Calculated properties

rhombohedral VHfCN (R3m, #160)
functional: PBEsol
lattice constant a: 3.076 Å
lattice constant c: 14.93 Å
density: 10.40 g/cm³
mean distance to the nearest neighbour: 2.136 Å
shortest distance from N to its first shell of neighbours: 2.149 Å
longest distance from N to its first shell of neighbours: 2.215 Å

tetragonal Sr₂CeSnO₆ (P4/mmm, #123), under an applied pressure of 9 GPa
functional: PBEsol
lattice constant a: 5.851 Å
lattice constant c: 4.161 Å
density: 6.179 g/cm³
mean distance to the nearest neighbour: 2.204 Å
shortest distance from Sn to its first shell of neighbours: 1.989 Å
longest distance from Sn to its first shell of neighbours: 2.081 Å

orthorhombic Ta₃NbS₈ (Pmm2, #25), (010)-plane biaxial strain: -0.5%
functional: PBE+D3(BJ)
lattice constant a: 3.282 Å
lattice constant b: 11.68 Å
lattice constant c: 5.693 Å
density: 6.788 g/cm³
mean distance to the nearest neighbour: 2.460 Å
shortest distance from Ta to its first shell of neighbours: 2.452 Å

orthorhombic MnTe (Cmcm, #63)
functional: PBEsol
lattice constant a: 3.887 Å
lattice constant b: 7.391 Å
lattice constant c: 5.760 Å
density: 7.326 g/cm³
mean distance to the nearest neighbour: 2.730 Å
shortest distance from Te to its first shell of neighbours: 2.730 Å
lab value: MnTe (hexagonal, P63/mmc): density 6 g/cm³ (298 K)

cubic Er₃Cr₄Pd₈ (Fm3̄m, #225)
functional: PBE
lattice constant a: 12.77 Å

rutile (TiO₂), (001)-plane biaxial strain: +1.2%
functional: PBEsol
lattice constant a: 4.649 Å
lattice constant c: 2.921 Å
density: 4.201 g/cm³
mean distance to the nearest neighbour: 1.944 Å
shortest distance from Ti to its first shell of neighbours: 1.944 Å
longest distance from Ti to its first shell of neighbours: 2.005 Å
lab value: unstrained TiO2 (rutile, P42/mnm): a = 4.58 Å, density 4.25 g/cm³ (synthetic)

Ni2Si (Pnma), +1% uniaxial strain along [001]
functional: PBEsol
lattice constant a: 4.893 Å
lattice constant b: 3.691 Å
lattice constant c: 7.078 Å
density: 7.560 g/cm³
mean distance to the nearest neighbour: 2.302 Å
shortest distance from Ni to its first shell of neighbours: 2.296 Å
lab value: Ni2Si (Pnma): a = 4.992, b = 3.741, c = 7.061 Å (on the paper's own axes); unstrained Ni2Si (Pnma): density 7.4 g/cm³ (300 K)

orthorhombic GeSi₇ (Pmm2, #25)
functional: PBEsol
lattice constant a: 3.862 Å
lattice constant b: 7.729 Å
lattice constant c: 5.451 Å
density: 2.747 g/cm³
mean distance to the nearest neighbour: 2.356 Å